crystal; symmetry; system; expt.; method; remark; result
alpha-silicon nitride; -; -; volume 10.49 Å³/atom (diffraction); HSE06 hybrid DFT; -; volume per atom 10.4 Å^3/atom
VMo₂Se₄Te₂; P3m1; -; -; r²SCAN+rVV10; -; magnetic moment 0.11 μB per atom
Cs₂FeBrF₆; I4/mmm; spins alternating (101) planes; -; r2SCAN meta-GGA; -; "highest spin magnetic moment among all atomic sites 4.222 Bohr magnetons; relative energy vs. the run started from ferromagnetic order -129.4 meV per Fe atom"
MnB₂SiO₆; R3̄; -; -; PBEsol+SOC; -; "highest spin magnetic moment among all atomic sites 4.525 Bohr magnetons; magnitude of the largest atomic orbital magnetic moment 0.000 Bohr magnetons"
KCu₃S₂; R3̄m; -; KCu3S2 (C2/m): volume 18.23 Å³/atom (diffraction); MACE-MPA-0 (machine-learned potential); -; volume per atom 18.8 Å^3/atom
Ge₇SiC₄; P3m1; -; -; PET-MAD-S 1.6 (machine-learned potential); -; formation energy from the elements 0.58 eV atom⁻¹
CSe2; P42/mnm; -; -; optB88-vdW; without LO-TO splitting; highest optical phonon frequency at Γ 1227 cm-1
K₂LaSbTe₃S; Pm; -; -; AM05; -; harmonic mean of the directional hole effective masses 1.044 mₑ